{"compound": "Mg2PbSiBi4", "space_group": "I-4", "method": "r2SCAN+SOC", "volume [Å³ per atom]": 36.5}
{"compound": "In2Al5As5Sb2", "space_group": "R3m", "method": "r2SCAN", "volume [Å³ per atom]": 26.2}
{"compound": "Ta4Mo", "space_group": "R-3m", "method": "optB86b-vdW", "volume [Å³ per atom]": 17.4}
{"compound": "BaSnZnSb2", "space_group": "Cmc2_1", "system": "external pressure of 1 GPa", "method": "r2SCAN", "volume [Å³ per atom]": 30.9}
{"compound": "CaPtPb2O6", "space_group": "Cmmm", "method": "optB88-vdW", "volume [Å³ per atom]": 15.0}
{"compound": "SrPdSi3", "space_group": "I4mm", "method": "HSE06", "volume [Å³ per atom]": 18.5}
{"compound": "trigonal AgC2N3", "space_group": "P3121", "system": "+3% uniaxial strain along [1-100]", "method": "r2SCAN+D4", "volume [Å³ per atom]": 13.8, "lab value": "unstrained AgC2N3 (Pnma): volume = 14.53 Å³/atom (diffraction)"}
{"compound": "RbK2ReO4", "space_group": "I-4", "system": "+0.8% (001) biaxial strain", "method": "HSE06", "volume [Å³ per atom]": 20.0}
{"compound": "Sn2Ge2S3Se", "space_group": "Cm", "system": "+2% biaxial strain in the (001) plane", "method": "r2SCAN", "remark": "doubtful: it relaxed to a cell whose proportions differ from the given one's by over 8%", "volume [Å³ per atom]": 24.9}
{"compound": "ZrRhAs", "space_group": "F-43m", "method": "r2SCAN", "volume [Å³ per atom]": 18.7}
{"compound": "Ag3AlB8", "space_group": "P6/mmm", "method": "PET-OMAD-S (machine-learned potential)", "volume [Å³ per atom]": 9.8}
{"compound": "Ca4Al3CoO10", "space_group": "C2", "method": "r2SCAN", "volume [Å³ per atom]": 11.4}
{"compound": "Sc2Ru3Sn", "space_group": "Cmmm", "method": "OFR2", "volume [Å³ per atom]": 16.1}
{"compound": "ZrV4Mo3", "space_group": "P4/mmm", "method": "SCAN", "volume [Å³ per atom]": 15.0}
{"compound": "Sr2Ir2AlSi", "space_group": "P4mm", "system": "-1.5% biaxial strain in the (001) plane", "method": "MACE-MPA-0 (machine-learned potential)", "volume [Å³ per atom]": 23.9}
{"compound": "RbCdIrCl6", "space_group": "P312", "method": "LDA", "volume [Å³ per atom]": 27.5}
{"compound": "Cu2HgGeS2Te2", "space_group": "Fmm2", "method": "WC", "volume [Å³ per atom]": 23.6}
{"compound": "V4N2PAs", "space_group": "P-6m2", "method": "HSE06", "volume [Å³ per atom]": 11.0}
{"compound": "Ba2Sb", "space_group": "Fm-3m", "method": "r2SCAN", "volume [Å³ per atom]": 46.8}
{"compound": "Ag3HfF7", "space_group": "Cm", "method": "HSE06", "volume [Å³ per atom]": 15.9}
{"compound": "tetragonal PbTiO3", "system": "+1.5% (110) biaxial strain", "method": "PBEsol", "volume [Å³ per atom]": 13.0, "lab value": "unstrained PbTiO3 (P4mm): volume = 12.62 Å³/atom (298 K, diffraction)"}
{"compound": "Zr2S", "space_group": "P6_3/mmc", "method": "PBEsol", "volume [Å³ per atom]": 19.7}
{"compound": "RbK2LaCl6", "space_group": "R3", "system": "[0001] axis strained uniaxially by +3%", "method": "PBEsol", "volume [Å³ per atom]": 35.6}
{"compound": "YScAu2Ga2", "space_group": "P-3m1", "method": "PET-OMAD-S (machine-learned potential)", "volume [Å³ per atom]": 19.0}